First-principles data

Compound & Symmetry & System & Theory & Remark & Result & experiment \\
\hline
Sr2RuAlO6 & Fm-3m & - & LDA & not the ground state & net spin moment 0.1 Bohr magnetons per atom & - \\
NNbNiO & P4/nmm, No. 129 & - & PBEsol & - & lowest zone-center optical phonon frequency (negative if imaginary) -278.6 cm⁻¹ & - \\
zinc-blende Si0.5Sn0.5 & - & biaxial ε_∥ = +1.5%, (111) plane & rMS-RPBEl & - & m_h* (harmonic average over directions) 0.090 m0; elastic strain energy 5.292 meV per atom; average of the two in-plane principal stresses (tension taken as positive) 2.041 GPa & - \\
O3RhSr & Imma, No. 74 & - & TASK & - & net spin moment 0.2 Bohr magnetons per atom & - \\
AgTi2 & Cmcm, No. 63 & - & r2SCAN & - & DOS within ~0.4 eV of E_F 1.104 states/eV per atom; spin polarization around the Fermi energy 6.33 %; highest spin magnetic moment among all atomic sites 0.754 μ_B & - \\
Fe6IrV & P4/mmm, No. 123 & - & PBEsol & doubtful & net spin moment 1.6 Bohr magnetons per atom & - \\
Nb4Ti & I4/m, No. 87 & at a pressure of 3 GPa & r2SCAN & - & lattice parameter a 7.298 Å; c-axis lattice parameter 3.281 Å; D_calc 7.971 g/cm^3; mean NN distance 2.793 Å; minimum distance from Ti to its nearest neighbors 2.869 Å; longest Ti bond length in the first coordination shell 3.281 Å & - \\
C5H5NTe3 & P-1, No. 2 & biaxial ε_∥ = +2.4%, (001) plane & r2SCAN+D3(BJ) & - & longest C bond length in the first coordination shell 1.486 Å; out-of-plane strain normal to (001) -2.248 % & - \\
fluorite-type O2Si & - & - & HLE17 & - & calculated E_gap 2.7 eV & O2Si (P3221): optical gap = 8.5 eV (the onset of absorption, not the exciton's peak, at 80 K, by optical absorption, on a single crystal) \\
Al4Mn2Sc & I4/mmm, No. 139 & using the ScMn2Ga4 cell parameters & PBEsol & - & calculated E_gap 0.0 eV & - \\
Ir2Si & I4/mmm, No. 139 & using the Pt2Si cell parameters & TPSS & - & DOS within ~0.2 eV of E_F 0.832 states/eV per atom; average Fermi velocity 6.411 10⁵ m/s & - \\
Cr4V3 & R-3, No. 148 & at a pressure of 2.5 GPa & r2SCAN & - & atomic volume 12 Å^3/atom & - \\
MgZrNi4 & F-43m & - & BEEF-vdW & - & Hill-averaged Poisson ratio 0.296; longitudinal sound speed in the polycrystalline material 5.764 km s⁻¹; polycrystalline shear wave velocity 3.101 km s⁻¹; Debye temperature from elastic constants 431.0 K & - \\
N2TeZr2 & Immm, No. 71 & - & mBJ & doubtful & m_e* 0.44 m0 & - \\
O2Ti-B & - & +0.5% [100] uniaxial strain & PBEsol & doubtful & m_h* (harmonic average over directions) 3.857 m0 & unstrained O2Ti (anatase, I41/amd): hole mass = 0.8 m_e (298 K) \\
CsPo & Pbam & +3% biaxial strain in the (001) plane, other dimensions held & TASK & - & calculated E_gap 1.5 eV & - \\
Ag6Au & R-3m, No. 166 & at a pressure of 7.5 GPa & LDA & - & DOS within ~0.2 eV of E_F 0.267 states/eV per atom & - \\
NiO & R3m, No. 160 & - & r2SCAN & - & net spin moment 1.0 Bohr magnetons per atom & - \\
C5Cl3MnO5Sn & P21/c, No. 14 & under biaxial strain of +2% in the (001) plane, other dimensions fixed & HSE06 & - & calculated E_gap 4.7 eV & - \\
AuCu3S2 & R32, No. 155 & +1.5% [0001] uniaxial strain & r2SCAN & - & atomic volume 19 Å^3/atom & - \\
Al3As3Ga4P4 & Imm2, No. 44 & - & PET-OMat-S (machine-learned potential) & - & atomic volume 22 Å^3/atom & - \\
C18H10Cl2N2 & P21/c & - & SCAN & doubtful & m_e* 3.44 m0 & - \\
HfS6Sn2 & - & sheet & r2SCAN & - & mean NN distance 2.559 Å; vertical distance between the top and bottom atoms 2.925 Å; lattice parameter a 3.658 Å; b-axis length 19.15 Å; ⟨d_NN⟩ (Hf site, 6-fold coordination) 2.563 Å & - \\
As3CdIn2PSn & Cc, No. 9 & - & PET-OMAD-S (machine-learned potential) & - & shear modulus (VRH average) 24.93 GPa; isotropic Young's modulus in the Voigt–Reuss–Hill (VRH) scheme 64.96 GPa; highest Γ-point phonon frequency of the simulation cell 309.5 cm⁻¹; energy measured from that of the Cm ordering with an unlike-pair fraction of 67% 9.957 meV per atom; Hill-averaged Poisson ratio 0.303; longitudinal sound speed in the polycrystalline material 4.029 km s⁻¹ & - \\